monoclinic scandium indium gallium nitride Sc2In3GaN6 in Pm was studied in HSE06 hybrid DFT, where its computed widest gap in the density of states around EF equals 1.457 eV and its computed E_LUMO − E_HOMO equals 1.457 eV.

A palladium atom occupying a gallium lattice site in tetragonal digallium pentatelluride (Ga2Te5) in I4/m (1 out of 8) was studied in r2SCAN+rVV10, where its computed widest gap in the density of states around EF equals 0.745 eV and its computed E_LUMO − E_HOMO equals 0.000 eV. Experiment gives Ga2Te5 (I4/m) a smallest direct gap of 1.36 eV (film, optical absorption corrected for scattering).

monoclinic Al6As5Sb in Pm was studied in HSE06 hybrid DFT, where its computed widest gap in the density of states around EF equals 1.570 eV and its computed E_LUMO − E_HOMO equals 1.570 eV.

A neutral tellurium-site vacancy in monoclinic Pb5S2SeTe2 in C2/m (30-atom supercell) was studied in M06-2X (remark: doubtful), where its computed widest gap in the density of states around EF equals 2.425 eV.

Within HSE06 hybrid DFT, monoclinic magnesium cadmium zinc selenide Mg2Cd3ZnSe6 in Cm is found to have a computed widest gap in the density of states around EF of 2.211 eV and a computed E_LUMO − E_HOMO of 2.211 eV.

La2CdZnAs2O2 in P-4m2 was studied in HSEsol, where its computed widest gap in the density of states around EF equals 1.605 eV and its computed E_LUMO − E_HOMO equals 1.605 eV.

monoclinic thallium gold oxide TlAu3O6 in C2/m was studied in AK13, where its computed widest gap in the density of states around EF equals 1.524 eV and its computed E_LUMO − E_HOMO equals 1.524 eV.

A tin atom occupying an aluminum lattice site in monoclinic strontium aluminum niobium oxide SrAlNbO5 in C2/c (1 out of 4) was studied in RS-DDH, where its computed widest gap in the density of states around EF equals 3.571 eV, its computed E_LUMO − E_HOMO equals 1.240 eV, its total magnetic moment per cell equals 1 Bohr magnetons and its largest local magnetic moment (spin contribution) equals 0.125 Bohr magnetons.

Within HSE06 hybrid DFT, Tl2Au4S3 in Pmmn is found to have a computed widest gap in the density of states around EF of 1.713 eV and a computed E_LUMO − E_HOMO of 1.713 eV. In experiments on Tl2Au4S3 (phase not stated), the band gap is 1.63 eV (direct).

monoclinic calcium cadmium iodide CaCdI4 in C2/m was studied in HSE06+D3(BJ), where its computed widest gap in the density of states around EF equals 3.307 eV and its computed E_LUMO − E_HOMO equals 3.307 eV.

Within revPBE0, a potassium atom occupying a rubidium lattice site in cubic elpasolite F6HoNaRb2 (1 out of 6) (remark: doubtful: the run may have ended in a false, metastable or unconverged electronic or spin state) is found to have a computed widest gap in the density of states around EF of 8.159 eV and a computed E_LUMO − E_HOMO of 8.159 eV.

Within TASK, an yttrium atom occupying an antimony lattice site in rhombohedral Sb2SnTe4 in R-3m (1 out of 8) is found to have a computed widest gap in the density of states around EF of 0.907 eV and a computed E_LUMO − E_HOMO of 0.907 eV.

Within DD-PBE0, a lead atom occupying a hafnium lattice site in cotunnite hafnium dioxide in Pnma (1 out of 8) is found to have a computed widest gap in the density of states around EF of 3.141 eV and a computed E_LUMO − E_HOMO of 3.141 eV. In experiments on undoped HfO2 (phase not stated), the band gap is 5.6 eV.

Within HSE06+D3(BJ), a neutral Te-on-Hg antisite in HgTeSe2 in C2/m (36-atom cell) is found to have a computed widest gap in the density of states around EF of 0.557 eV and a computed E_LUMO − E_HOMO of 0.557 eV.

Within PBEsol+D3, an indium atom occupying a zinc lattice site in orthorhombic Ge2K2O6Zn in C222_1 (1 out of 4) is found to have a computed widest gap in the density of states around EF of 2.622 eV and a computed E_LUMO − E_HOMO of 0.000 eV.

monoclinic potassium technetium chloride KTcCl3 in Cc was studied in r2SCAN50, where its computed widest gap in the density of states around EF equals 6.710 eV and its computed E_LUMO − E_HOMO equals 6.710 eV.

monoclinic indium aluminum iodide InAlI4 in P2_1/m was studied in HSE06 hybrid DFT, where its computed widest gap in the density of states around EF equals 3.462 eV and its computed E_LUMO − E_HOMO equals 3.462 eV.

Within HSE06 hybrid DFT, Sn substituting for V (10-fold site) in SrV3O7 in Pmmn (1 in 12) is found to have a computed widest gap in the density of states around EF of 3.623 eV, a computed E_LUMO − E_HOMO of 3.623 eV, a total magnetic moment per cell of 11 Bohr magnetons and a largest local magnetic moment (spin contribution) of 0.774 Bohr magnetons.

A gold atom occupying a zinc lattice site in tetragonal cadmium mercury zinc sulfide CdHgZn2S4 in P-42m (1 out of 8) was studied in HSE06 hybrid DFT, where its computed widest gap in the density of states around EF equals 1.312 eV and its computed E_LUMO − E_HOMO equals 0.000 eV.

Within HSE03, hexagonal chromium disilicide is found to have a computed widest gap in the density of states around EF of 1.166 eV and a computed E_LUMO − E_HOMO of 1.166 eV. In the lab, it shows a band gap of 0.36 eV (single crystal, indirect, optical).

triclinic AgCr2H4O10Sc in P-1 was studied in DSH, where its computed widest gap in the density of states around EF equals 4.394 eV and its computed E_LUMO − E_HOMO equals 4.394 eV.

A tantalum atom occupying a tin lattice site in ordered chalcopyrite zinc tin phosphide (1 out of 8) was studied in HSE06 hybrid DFT, where its computed widest gap in the density of states around EF equals 0.530 eV, its computed E_LUMO − E_HOMO equals 0.486 eV, its total magnetic moment per cell equals 1 Bohr magnetons and its largest local magnetic moment (spin contribution) equals 0.565 Bohr magnetons. Experimentally, undoped ZnSnP2 (chalcopyrite, I-42d) has a band gap of 1.66 eV (at Γ).

Within DD-r2SCANH, a nitrogen atom occupying an oxygen lattice site (site 5 of 8) in monoclinic scandium aluminum niobium oxide ScAlNb2O8 in Cm (1 out of 32) is found to have a computed widest gap in the density of states around EF of 3.460 eV, a computed E_LUMO − E_HOMO of 3.460 eV, a total magnetic moment per cell of 1 Bohr magnetons and a largest local magnetic moment (spin contribution) of 0.584 Bohr magnetons.

A europium atom occupying a lanthanum lattice site in delafossite CuLaO2 in R-3m (12.5% Eu substitution) was studied in GGA-PBEsol, where its computed widest gap in the density of states around EF equals 1.889 eV and its computed E_LUMO − E_HOMO equals 0.098 eV.

Within HSE06 hybrid DFT, Cu6MnWSe8 in P-4m2 is found to have a computed widest gap in the density of states around EF of 0.342 eV, a computed E_LUMO − E_HOMO of 0.000 eV and a largest local magnetic moment (spin contribution) of 3.970 Bohr magnetons.

A neutral selenium-site vacancy (next to 2 Mg, 3 Pb and 1 Sn) in triclinic magnesium lead tin selenide MgPb2SnSe4 in P-1 (32-atom supercell) was studied in HLE16, where its computed widest gap in the density of states around EF equals 0.842 eV and its computed E_LUMO − E_HOMO equals 0.842 eV.

Within HSE12, N substituting for O (3-fold site) in ZnIn2TiO6 in R3 (1 in 24) (remark: doubtful) is found to have a computed widest gap in the density of states around EF of 2.903 eV.

chalcopyrite BCuS2 was studied in DD-PBE0, where its computed widest gap in the density of states around EF equals 2.624 eV and its computed E_LUMO − E_HOMO equals 2.624 eV. In experiments on it, the band gap is 3.61 eV (powder, UV-Vis diffuse reflectance).

Within HSE03+SOC, a lead atom occupying a tin lattice site in tetragonal silver cadmium tin sulfide Ag2CdSnS4 in I-42m (1 out of 4) is found to have a computed widest gap in the density of states around EF of 0.836 eV and a computed E_LUMO − E_HOMO of 0.836 eV.

orthorhombic ClH2LuO2 in Pnma was studied in DD-RSH-CAM, where its computed widest gap in the density of states around EF equals 8.245 eV and its computed E_LUMO − E_HOMO equals 8.245 eV.

Within r2SCANh, Ta substituting for Zn (site 2 of 8) in ZnS in P3m1 (1 in 24) is found to have a computed widest gap in the density of states around EF of 1.256 eV, a total magnetic moment per cell of 3 Bohr magnetons and a largest local magnetic moment (spin contribution) of 1.367 Bohr magnetons. In the lab, undoped ZnS (zinc blende, F-43m) shows a band gap of 3.7 eV.

A neutral Mn vacancy in MnO2 in Fd-3m (24-atom cell) was studied in r2SCANh (remark: not the ground state), where its computed widest gap in the density of states around EF equals 1.086 eV, its computed E_LUMO − E_HOMO equals 0.592 eV, its total magnetic moment per cell equals 17 Bohr magnetons and its largest local magnetic moment (spin contribution) equals 2.785 Bohr magnetons. In the lab, undoped MnO2 (β, P42/mnm) shows a band gap of 0.26 eV.